Computed values

At the GGA-PBE level, InAuSb2 (space group P-4m2, no. 115) shows a V/N of 33.6 Å^3/atom.
According to PBE+U, EuMo2Fe10 (space group Immm) has a V/N of 13.5 Å^3/atom.
According to GGA-PBE, Ga2AlAs3 (space group P63mc, no. 186) has a V/N of 23.7 Å^3/atom.
According to r2SCAN+D3(BJ), HfSnS4 (space group P3m1) has a V/N of 22.7 Å^3/atom.
At the GGA-PBEsol level, ordered Ga0.25Al0.75P (space group Cc, no. 9) shows a V/N of 20.4 Å^3/atom.
According to MACE-MPA-0 (machine-learned potential), FeNiSi2 (space group P21, no. 4) (-4.5% (001) biaxial strain) has a V/N of 10.2 Å^3/atom.
At the PET-OMat-S (machine-learned potential) level, PtPd2NiGe4 (space group Pm, no. 6) shows a V/N of 16.0 Å^3/atom.
At the SevenNet-l3i5 (machine-learned potential) level, TaNbO5 (space group I4mm, no. 107) shows a V/N of 19.5 Å^3/atom.
According to PBE+D3(BJ), Li2AgHF2 (space group P-3m1, no. 164) (-1.5% (0001) biaxial strain) has a V/N of 9.8 Å^3/atom.
According to CHGNet 0.3.0 (machine-learned potential), BiSbS3 (space group C2, no. 5) (+2% (001) biaxial strain) has a V/N of 26.9 Å^3/atom.
At the GGA-PBE level, Ca2Ni6P5 (space group I4/mmm, no. 139) shows a V/N of 13.7 Å^3/atom.
At the PET-OMat-S (machine-learned potential) level, SiC3 (space group P-4m2) shows a V/N of 8.1 Å^3/atom.
According to optB88-vdW, TiMoS4 (space group Cm) has a V/N of 18.7 Å^3/atom.
At the PET-OMat-S (machine-learned potential) level, Al3AsSb2 (space group P3m1, no. 156) (uniaxially strained by +3% along [11-20]) shows a V/N of 28.3 Å^3/atom.
At the GGA-PBE level, Nb5TiC3B3 (space group P3m1) (at 7.5 GPa) shows a V/N of 11.2 Å^3/atom.
According to PET-OMat-S (machine-learned potential), GaAlO3 (space group R-3) has a V/N of 9.4 Å^3/atom.
According to SevenNet-l3i5 (machine-learned potential), PbAuOF (space group P4/nmm) has a V/N of 16.3 Å^3/atom.
At the optB88-vdW level, SnSi2Ge3 (space group Imm2, no. 44) (uniaxially strained by +0.5% along [001]) shows a V/N of 24.6 Å^3/atom.
At the revPBE+D3(BJ) level, Al3P2As (space group P3m1, no. 156) (+2.4% (0001) biaxial strain) shows a V/N of 21.3 Å^3/atom.
According to LDA, antiferrodistortive strontium titanate (uniaxially strained by -1% along [001]) has a V/N of 11.5 Å^3/atom. Measurements on unstrained SrTiO3 (I4/mcm) find a volume of 11.84 Å³/atom (diffraction).
At the PET-MAD-S 1.6 (machine-learned potential) level, ordered TaAs0.5P0.5 (space group Imm2, no. 44) (-1.5% (001) biaxial strain) shows a V/N of 16.2 Å^3/atom.
At the PBE+U level, Li2NiCr3O8 (space group R-3m, no. 166) shows a V/N of 10.3 Å^3/atom.
At the PET-OMat-S (machine-learned potential) level, ordered In0.6Al0.4P0.6As0.4 (space group Cm, no. 8) (-0.75% (001) biaxial strain) shows a V/N of 24.8 Å^3/atom.
According to MACE-MPA-0 (machine-learned potential), PbSn4S5 (space group I4/mmm, no. 139) (+0.8% (001) biaxial strain) has a V/N of 25.9 Å^3/atom.